## Bi₂La₃Se (P-3m1), (10-10) surface, 11.7 Å thin film
r²SCAN results
surface energy: 1.25 J/m²

## Zr₁₂ON₃ (P312)
vdW-DF3-opt1 results
calculated band gap: 0.00 eV

## VSr₃N₃ (Cmcm), neutral missing vanadium atom, relative to the pure elements, supercell of 28 atoms
r²SCAN results
formation energy: 7.19 eV

## Ba2Pt5Si (I4mm)
r2SCAN+SOC results
density of states within about 0.4 eV of the Fermi level: 0.357 states/eV per atom

## Cd₂MgSe₃ (Imm2), (010) surface, 19.2 Å thin film
N12 results
remark: doubtful: it includes the strain energy of another functional's geometry
surface energy: 0.25 J/m²

## VLuO₃ perovskite, (100) surface, 5.5 Å thin film
PBEsol results
magnetic moment: 0.40 μB per atom

## WMo2S3Se3 (P3m1), neutral S-on-Mo antisite (next to 3 S and 3 Se), 36-atom cell, from the pure elements
LDA results
remark: doubtful: it includes the strain energy of another functional's geometry
formation energy: 5.55 eV

## LN-type TiZnO₃
HSE06 results
lattice constant a: 5.081 Å
lattice constant c: 13.73 Å
experimental value: a = 5.095, c = 13.718 Å (powder X-ray diffraction)

## VSe₂ (P-6m2), atomically thin sheet, 2-layer-thick film
optB88-vdW results
remark: doubtful
work function: 5.58 eV
experimental value: VSe2 (P-3m1): work function 5 eV (film, 1 layer, 300 K, synchrotron photoemission)

## Sn₆Ir₄Zr (I-42m), (001) surface, 4.8 Å thin film
PBEsol results
density of states within about 0.2 eV of the Fermi level: 0.615 states/eV per atom

## MoHfO₄ (I4₁/amd), (110) surface, 3.5 Å thin film
HISS results
ionization energy: 5.28 eV

## BiAuPtBaSb (P2₁/m), (010) surface, 4.8 Å thin film
r²SCAN results
calculated band gap: 0.00 eV

## Mn₂LaGeSi (I4mm), (100) surface, 4.0 Å thin film
PBEsol results
density of states within about 0.2 eV of the Fermi level: 0.780 states/eV per atom
spin polarisation near the Fermi level: -14.16 %
largest spin moment on one atom: 2.876 μB

## NbMoS3Se (Pm), sheet, 1 layer
TM results
remark: doubtful
work function: 5.82 eV

## Al₃CuTi₄ (P4/mmm), Al-site Ge (site 2 of 2), 1 out of 12
PBEsol results
substitution energy: -0.36 eV

## Zn₃Au₉La (P-1)
WC results
density of states within about 0.4 eV of the Fermi level: 0.343 states/eV per atom

## NpCl4 (I41/amd), (110) surface, 14.5 Å film
PBEsol results
remark: doubtful
density of states within about 0.2 eV of the Fermi level: 1.318 states/eV per atom
spin polarisation near the Fermi level: 100 %

## CsK4CuO2Se (P4/mmm), N substituting for O, 1 in 8
r²SCAN results
substitution energy: 4.57 eV

## Cu₅Ag (Cmmm)
r2SCAN+SOC results
density of states within about 0.2 eV of the Fermi level: 0.286 states/eV per atom

## Ga8TeSe6S (P3m1)
HSE06+D3(BJ) results
calculated widest gap near the Fermi level: 1.250 eV
calculated gap between filled and empty levels: 1.250 eV

## AlMoHf₆ (I4/mmm), (100) surface, 9.0 Å thin film
HSE06 results
calculated band gap: 0.00 eV

## Hf₂Si (I4/mcm), Hf-site Cu, with 6.25% copper
HSE06 results
density of states within about 0.4 eV of the Fermi level: 0.438 states/eV per atom

## Sc3GeN (Cmcm)
HSE06 results
density of states within about 0.4 eV of the Fermi level: 0.450 states/eV per atom

## Ag₃BaSb₂ (C2/m), (110) surface, 4.4 Å thin film
HSE06 results
calculated band gap: 0.32 eV

## Ga₃In₂Mg₃ (C2/m)
PBEsol results
lattice constant a: 6.035 Å
lattice constant b: 17.82 Å
lattice constant c: 4.190 Å
density: 5.236 g/cm³
mean distance to the nearest neighbour: 2.959 Å
mean distance from In to its 12 nearest neighbours: 3.140 Å

## Sn₄Au₄Cu₃Ag (C2/m), (010) surface, 13.1 Å thin film
HSE06 results
calculated band gap: 0.00 eV

## Ga₄Co₃ (R-3m)
PBEsol results
elastic constant C33: 288.5 GPa
elastic constant C44: 64.38 GPa
Poisson's ratio (Hill average): 0.299
longitudinal speed of sound in a polycrystal: 5.623 km/s
transverse speed of sound in a polycrystal: 3.010 km/s
elastic Debye temperature: 429.4 K

## chalcopyrite AlCuS₂, Al-site Pd, 1 out of 8
r²SCAN results
substitution energy: 3.45 eV

## Pb₃S₂I₂ (C2/m)
PBEsol results
remark: without LO-TO splitting
highest zone-center phonon: 227 cm⁻¹

## BaSr2FeO5, (010) film, about 12 Å thick (on the ordered crystal's own axes), with S for the outermost O
r²SCAN results
magnetic moment: 0.55 μB per atom

## MnFe2ZnN (P4/mmm)
HSE06 results
volume: 11.9 Å³ per atom

## Cu3Au-type Ni₃Mn, (311) surface, 5.3 Å thin film
PBEsol results
magnetic moment: 1.35 μB per atom